First-principles data

According to HSE06, orthorhombic Ca2P in Pnnm has a computed band gap of 0.00 eV. According to r2SCAN+D3(BJ)-ATM, orthorhombic SiGeO4 in Pnc2 has a largest normal-mode wavenumber at the simulation cell's Brillouin-zone center of 883.8 cm^-1 and a formation energy referenced to the Pbcn phases of GeO2 and SiO2 of 20.69 meV atom⁻¹. According to SevenNet-0 (machine-learned potential), rhombohedral Li2NbPO6 in R-3 has a G_Hill of 119.0 GPa, a VRH-averaged elastic modulus E of 292.8 GPa, an elastic tensor component C11 of 328.0 GPa, an elastic tensor component C12 of 78.82 GPa, an elastic tensor component C13 of 119.9 GPa and an elastic tensor component C33 of 340.0 GPa. According to N12, Zr2Co in I4/mmm (on the lattice of Ti2Co) has a frequency of the lowest Γ-point optical mode (negative values denote imaginary frequencies) of 190.1 cm^-1. According to SevenNet-l3i5+D3(BJ) (machine-learned potential), trigonal Sn3S2Se4 in P3m1 (uniaxial strain ε = +1% along [0001]) has a frequency of the lowest Γ-point optical mode (negative values denote imaginary frequencies) of 18.91 cm^-1. According to PBEsol, monoclinic Sr2ThLi2S5 in C2/m (remark: without LO-TO splitting) has a maximum zone-center phonon frequency (no LO-TO splitting) of 408 cm^-1. According to DD-RSH-CAM, rutile magnesium fluoride has a computed band gap of 14.30 eV. In experiments on MgF2 (P42/mnm), the band gap is 12.2 eV. At the r²SCAN level, tetragonal Al2Y in I4/mmm (remark: doubtful) shows an ω_p ∥ c of 3.909 eV and a ρ_0 × λ (∥ c) of 19.39 10⁻¹⁶ Ω m². According to r²SCAN, AlB2-type zirconium diboride has an a-axis length of 3.168 Å, a unit-cell parameter c of 3.551 Å, a mass per unit volume of 6.073 g/cm3 and an average nearest-neighbour interatomic distance of 2.069 Å. Measurements on it find a = 3.17, c = 3.53 Å and a density of 6.1 g/cm³ (hexagonal, hP3). According to PBEsol, triclinic Na4H4TeS3 in P1 has a mass per unit volume of 2.507 g/cm3, an average nearest-neighbour interatomic distance of 1.845 Å, an a-axis length of 4.992 Å, a cell length b of 6.662 Å, a unit-cell parameter c of 6.945 Å and a mean distance between the Na site and its first-shell neighbors of 2.603 Å. According to SevenNet-l3i5 (machine-learned potential), trigonal K6O2Te in P-31m has a frequency of the lowest Γ-point optical mode (negative values denote imaginary frequencies) of 53.77 cm^-1. At the r2SCAN+SOC level, tetragonal HfVAl6 in P4/mmm shows an atomic volume of 15.7 Å³ per atom. According to HSE06, CaRhSi in P4/nmm has a bulk modulus B_0 of 68 GPa. According to MS2, tetragonal InGa2AlP4 in P-42m has an atomic volume of 21.8 Å³ per atom. At the PET-OMAD-S (machine-learned potential) level, monoclinic Sr4GeTeI2 in P2/m (uniaxial strain ε = +1.5% along [100]) (remark: without LO-TO splitting) shows a maximum zone-center phonon frequency (no LO-TO splitting) of 158 cm^-1. According to LDA, orthorhombic HgV2O6 (mercury(II) metavanadate) in Amm2 (remark: doubtful: it includes the strain energy of another functional's geometry) has a ΔH_f of -2.04 eV atom⁻¹. At the MACE-MPA-0 (machine-learned potential) level, cubic Ba2AlAsO6 in Fm-3m (remark: without LO-TO splitting) shows a maximum zone-center phonon frequency (no LO-TO splitting) of 600 cm^-1. At the r²SCAN level, tetragonal AuAlSe2 in I-42d shows a frequency of the lowest Γ-point optical mode (negative values denote imaginary frequencies) of -28.85 cm^-1. According to HSE06, stannite copper cadmium tin sulfide in I-42m (at a pressure of 3 GPa) has a computed lowest direct bandgap of 1.257 eV. As measured, Cu2CdSnS4 (tetragonal, I-42m) at ambient pressure has a band gap of 1.39 eV. At the r²SCAN level, rhombohedral Na2CuSnCl6 in R3 (remark: without LO-TO splitting) shows a maximum zone-center phonon frequency (no LO-TO splitting) of 228 cm^-1. According to r²SCAN, orthorhombic FrAg4Br5 in Immm has a frequency of the lowest Γ-point optical mode (negative values denote imaginary frequencies) of -72.16 cm^-1. At the PBEsol level, In3Ga2As4Sb in R3m shows a bulk modulus B_0 of 55 GPa. According to HSE06, monoclinic Pb2Cd2S3Te in Cm (uniaxial strain ε = -0.8% along [010]) (remark: without LO-TO splitting) has a maximum zone-center phonon frequency (no LO-TO splitting) of 241 cm^-1. According to optB88-vdW, monoclinic LiAg2NbSe3S in Cm has a ΔH_f of -0.65 eV atom⁻¹. According to v2-sregTM, tetragonal LiAgAl2 in P4/mmm has an electronic DOS in a window of about ±0.2 eV centered on the Fermi energy of 0.294 states/eV per atom and a mean carrier speed at the Fermi energy of 7.405 10⁵ m/s. At the HSE06 level, orthorhombic SrPd2As2 in Fmmm shows a computed band gap of 0.00 eV. In the lab, SrPd2As2 (I4/mmm) shows a band gap of 0 eV (a metal, no gap). According to r²SCAN, tetragonal Sr2IrCoSi2 in P-4m2 has an atomic volume of 23.9 Å³ per atom. According to optB86b-vdW, monoclinic TiZrSi2 in C2/m has an electronic DOS in a window of about ±0.2 eV centered on the Fermi energy of 0.554 states/eV per atom and a mean carrier speed at the Fermi energy of 4.186 10⁵ m/s. According to r²SCAN, tetragonal Na6S2Se in I4/mmm (remark: doubtful) has a directionally averaged hole effective mass (harmonic mean) of 1.846 m_0. According to HSE06, hexagonal TiNbC2 in P-6m2 (remark: without LO-TO splitting) has a maximum zone-center phonon frequency (no LO-TO splitting) of 677 cm^-1. According to mBEEF, CV2 in P-3m1 has an atomic volume of 10.6 Å³ per atom. Experimentally, CV2 (Pbcn) has a volume of 10.99 Å³/atom (diffraction). According to GAM, trigonal TiAs2O6F2 in P-3m1 (remark: doubtful: it includes the strain energy of another functional's geometry) has a ΔH_f of -1.75 eV atom⁻¹.